Computed values

Crystal, Space group, Case, Method, Result, experimental value
GeBi2Te4, R-3m, -, rev-vdW-DF2, a-axis length 4.363 angstrom; cell length c 41.41 angstrom; theoretical density 7.306 g/cm³; average nearest-neighbour interatomic distance 3.050 angstrom; average spacing between neighboring layers 13.80 angstrom, "a = 4.328, c = 41.358 Å (powder XRD), density = 7.512 g/cm³ (trigonal, X-ray density)"
2H-CuScO₂, P6₃/mmc, -, CHGNet 0.3.0 (machine-learned potential), volume per atom 13 A^3/atom, "volume = 12.78 Å³/atom (11 K, diffraction)"
ordered GeSe₀.₇₅S₀.₂₅, R3m, -, rev-vdW-DF2, volume per atom 23 A^3/atom, -
RuB2, Pmmn, "(100) surface, 8.5 Å film", PBE, density of states within about 0.2 eV of the Fermi energy 0.292 states/eV per atom, -